First-principles data

r2SCAN predicts that aluminum nitride (AlN) (P4₂/mnm, #136) has a lattice constant a of 5.282 angstrom, a cell parameter along the c axis of 3.098 angstrom, a density of 3.150 g/cm³, a mean distance to the closest neighbouring atom of 1.862 angstrom, a shortest N–X distance (X in the first shell) of 1.862 angstrom and a maximum first-shell bond length around nitrogen of 1.911 angstrom. When AlN (P63mc) is measured, the density is 3.3 g/cm³ (ceramic, 99% purity).
r2SCAN predicts that ZnSnO₂ (I4mm, #107) has a lattice constant a of 3.783 angstrom, a cell parameter along the c axis of 8.889 angstrom, a density of 5.642 g/cm³, a mean distance to the closest neighbouring atom of 2.089 angstrom and a mean bond length at the Zn site for 4-fold coordination of 2.077 angstrom.
r2SCAN+D3(BJ) gives ε-indium monoselenide a lattice constant a of 4.023 angstrom, a cell parameter along the c axis of 16.87 angstrom, a density of 5.443 g/cm³ and a mean distance to the closest neighbouring atom of 2.643 angstrom. When it is measured, a = 4.005, c = 16.64 Å (X-ray diffraction). When InSe (rhombohedral, R3m) is measured, the density is 5.53 g/cm³.
r2SCAN predicts that Ga₃Al₂P₄As (R3m, #160) has a lattice constant a of 3.892 angstrom, a cell parameter along the c axis of 47.66 angstrom, a density of 3.681 g/cm³ and a mean distance to the closest neighbouring atom of 2.372 angstrom.
r2SCAN predicts that HfSH₂ (R3m, #160) has a lattice constant a of 3.409 angstrom, a cell parameter along the c axis of 12.97 angstrom, a density of 8.115 g/cm³ and a mean distance to the closest neighbouring atom of 2.115 angstrom.
rVV10 predicts that LaAuSTe (R-3m) has a lattice constant a of 4.736 angstrom, a cell parameter along the c axis of 36.37 angstrom, a density of 6.989 g/cm³ and a mean distance to the closest neighbouring atom of 2.808 angstrom.
r2SCAN predicts that Pt₈Ag (I4/mmm, #139) has a lattice constant a of 8.376 angstrom, a cell parameter along the c axis of 3.960 angstrom, a density of 19.95 g/cm³, a mean distance to the closest neighbouring atom of 2.789 angstrom and a mean bond length at the Pt site for 12-fold coordination of 2.795 angstrom.
r2SCAN gives Mg₃Zn₅S₅Se₃ (P3m1, #156) a lattice constant a of 3.957 angstrom, a cell parameter along the c axis of 25.85 angstrom, a density of 3.775 g/cm³ and a mean distance to the closest neighbouring atom of 2.402 angstrom.
r2SCAN gives Y2ZrScP2 (Immm) a lattice constant a of 4.020 angstrom, a b-axis length of 4.043 angstrom, a cell parameter along the c axis of 15.40 angstrom, a density of 4.989 g/cm³, a mean distance to the closest neighbouring atom of 2.870 angstrom and a shortest Sc–X distance (X in the first shell) of 2.838 angstrom.
r2SCAN predicts that HfSnSi₂CGe₃ (Cm, #8) has a lattice constant a of 13.46 angstrom, a b-axis length of 3.881 angstrom, a cell parameter along the c axis of 6.228 angstrom, a density of 6.009 g/cm³, a mean distance to the closest neighbouring atom of 2.231 angstrom and a β angle of the conventional unit cell of 97.79 degrees.
r2SCAN predicts that Ba2TiMnSe6 (P-3m1) (+0.75% biaxial strain in the (0001) plane) (remark: not the ground state) has a lattice constant a of 7.103 angstrom, a cell parameter along the c axis of 6.029 angstrom, a density of 5.365 g/cm³, a mean distance to the closest neighbouring atom of 2.707 angstrom, a shortest Ti–X distance (X in the first shell) of 2.554 angstrom and a maximum first-shell bond length around titanium of 2.554 angstrom.
r2SCAN predicts that CsKLi₂Se₂ (P4mm, #99) has a lattice constant a of 4.562 angstrom, a cell parameter along the c axis of 7.936 angstrom, a density of 3.456 g/cm³ and a mean distance to the closest neighbouring atom of 2.905 angstrom.
r2SCAN predicts that CdSnZn₂Te₄ (C2/m, #12) (+1% biaxial strain in the (010) plane) has a lattice constant a of 14.21 angstrom, a b-axis length of 4.182 angstrom, a cell parameter along the c axis of 7.333 angstrom, a density of 6.752 g/cm³, a mean distance to the closest neighbouring atom of 2.926 angstrom and a shortest Sn–X distance (X in the first shell) of 3.104 angstrom.
r2SCAN predicts that V₃Cr₂W₇ (Immm, #71) (+2.4% biaxial strain in the (100) plane) has a lattice constant a of 4.243 angstrom, a b-axis length of 6.285 angstrom, a cell parameter along the c axis of 13.31 angstrom, a density of 14.44 g/cm³, a mean distance to the closest neighbouring atom of 2.632 angstrom and a shortest Cr–X distance (X in the first shell) of 2.628 angstrom.
r2SCAN+rVV10 predicts that Sn₂GeSSe₅ (P3m1, #156) has a lattice constant a of 3.726 angstrom, a cell parameter along the c axis of 18.43 angstrom, a density of 5.524 g/cm³ and a mean distance to the closest neighbouring atom of 2.639 angstrom.
HSE06 gives NaAlSe₂ (C2/c, #15) (-1.6% biaxial strain in the (001) plane) a lattice constant a of 8.622 angstrom, a b-axis length of 9.204 angstrom, a cell parameter along the c axis of 6.245 angstrom, a density of 3.450 g/cm³, a mean distance to the closest neighbouring atom of 2.538 angstrom and a shortest Al–X distance (X in the first shell) of 2.397 angstrom.
r2SCAN gives gamma-potassium nitrate a lattice constant a of 5.455 angstrom, a density of 2.248 g/cm³ and a mean distance to the closest neighbouring atom of 1.565 angstrom. When it is measured, a = 5.47, c = 8.992 Å (single crystal, 298 K, single-crystal X-ray diffraction). When KNO3 (niter, orthorhombic, Pnma) is measured, the density is 2.1 g/cm³.
HSE06+D3 gives Sr₂TeI₂ (P3̄m1, #164) a lattice constant a of 4.757 angstrom, a cell parameter along the c axis of 11.01 angstrom, a density of 4.286 g/cm³, a mean distance to the closest neighbouring atom of 3.292 angstrom, a shortest Sr–X distance (X in the first shell) of 3.277 angstrom and a maximum first-shell bond length around strontium of 3.353 angstrom.
r2SCAN predicts that Ag₂AlBS₄ (I4̄, #82) has a lattice constant a of 5.589 angstrom, a cell parameter along the c axis of 9.549 angstrom, a density of 4.250 g/cm³, a mean distance to the closest neighbouring atom of 2.137 angstrom, a shortest Al–X distance (X in the first shell) of 2.264 angstrom and a maximum first-shell bond length around aluminum of 2.264 angstrom.
HSE06 gives beta-cristobalite silica (I4̄2d, #122) (+3% biaxial strain in the (110) plane) a lattice constant a of 5.080 angstrom, a cell parameter along the c axis of 7.547 angstrom, a density of 2.050 g/cm³, a mean distance to the closest neighbouring atom of 1.612 angstrom, a shortest O–X distance (X in the first shell) of 1.612 angstrom and a maximum first-shell bond length around oxygen of 1.612 angstrom. As measured, unstrained SiO2 (amorphous, fused quartz) has a density of 2200 kg/m³ (298 K). As measured, unstrained SiO2 (β-cristobalite, I-42d) has a = 5.07, c = 7.17 Å.
r2SCAN gives MgAg2SiS4 (I-42m) a lattice constant a of 5.461 angstrom, a cell parameter along the c axis of 11.60 angstrom, a density of 3.806 g/cm³ and a mean distance to the closest neighbouring atom of 2.281 angstrom.
r2SCAN predicts that RuPt₃ (Pm3̄m, #221) has a lattice constant a of 3.900 angstrom, a density of 19.21 g/cm³ and a mean distance to the closest neighbouring atom of 2.758 angstrom.
r2SCAN predicts that Sc₃GaAlN₅ (R3m, #160) (+1.5% uniaxial strain along [0001]) has a lattice constant a of 3.299 angstrom, a cell parameter along the c axis of 41.71 angstrom, a density of 3.822 g/cm³, a mean distance to the closest neighbouring atom of 2.009 angstrom, a shortest N–X distance (X in the first shell) of 1.900 angstrom and a maximum first-shell bond length around nitrogen of 2.140 angstrom.
r2SCAN predicts that BaZrSb2O8 (P-3m1) has a lattice constant a of 5.816 angstrom, a cell parameter along the c axis of 7.377 angstrom, a density of 4.611 g/cm³ and a mean distance to the closest neighbouring atom of 1.963 angstrom.
PBEsol gives ZnSiN2 (R-3m) (at 4 GPa) a lattice constant a of 2.807 angstrom, a cell parameter along the c axis of 14.81 angstrom, a density of 5.985 g/cm³, a mean distance to the closest neighbouring atom of 1.977 angstrom, a shortest N–X distance (X in the first shell) of 1.908 angstrom and a maximum first-shell bond length around nitrogen of 1.908 angstrom.
HSE06 gives MgCdSeS (Pmm2, #25) (-0.75% biaxial strain in the (001) plane) a lattice constant a of 3.836 angstrom, a b-axis length of 5.409 angstrom, a cell parameter along the c axis of 7.793 angstrom, a density of 5.088 g/cm³, a mean distance to the closest neighbouring atom of 2.682 angstrom and a shortest Se–X distance (X in the first shell) of 2.667 angstrom.
r2SCAN predicts that MgZnS₂ (I4̄2d, #122) (at 4 GPa) has a lattice constant a of 5.444 angstrom, a cell parameter along the c axis of 10.81 angstrom, a density of 3.189 g/cm³, a mean distance to the closest neighbouring atom of 2.329 angstrom, a shortest Zn–X distance (X in the first shell) of 2.306 angstrom and a maximum first-shell bond length around zinc of 2.306 angstrom.
r2SCAN gives Hg4CdSe2Te3 (Imm2) (-0.5% biaxial strain in the (010) plane) a lattice constant a of 4.531 angstrom, a b-axis length of 4.578 angstrom, a cell parameter along the c axis of 31.59 angstrom, a density of 7.378 g/cm³, a mean distance to the closest neighbouring atom of 2.756 angstrom and a shortest Hg–X distance (X in the first shell) of 2.690 angstrom.
r2SCAN gives Hf₂MoPd (Cmmm, #65) a lattice constant a of 4.700 angstrom, a b-axis length of 4.702 angstrom, a cell parameter along the c axis of 6.539 angstrom, a density of 12.85 g/cm³, a mean distance to the closest neighbouring atom of 2.847 angstrom and a mean bond length at the Mo site for 8-fold coordination of 2.832 angstrom.
r2SCAN gives cadmium diphosphide (CdP₂) (Pna2₁, #33) (remark: doubtful: two programs disagree under PBEsol) a lattice constant a of 9.935 angstrom and a mean distance d_avg of the 4 nearest atoms from the Cd site of 2.589 angstrom. In experiments on it, a = 9.9, b = 5.408, c = 5.171 Å (diffraction, on the paper's own axes).
r2SCAN predicts that ZnAl₆SnN₈ (P4̄2m, #111) has a lattice constant a of 4.486 angstrom, a cell parameter along the c axis of 8.861 angstrom, a density of 4.265 g/cm³ and a mean distance to the closest neighbouring atom of 1.893 angstrom.
r2SCAN predicts that rubidium dibromoiodide (RbIBr₂) (R3̄m, #166) has a lattice constant a of 6.403 angstrom, a cell parameter along the c axis of 12.94 angstrom, a density of 4.037 g/cm³, a mean distance to the closest neighbouring atom of 2.972 angstrom and an average Br nearest-neighbor distance of 2.716 angstrom. Experiment gives RbIBr2 (phase not stated) a density of 3.84 g/cm³.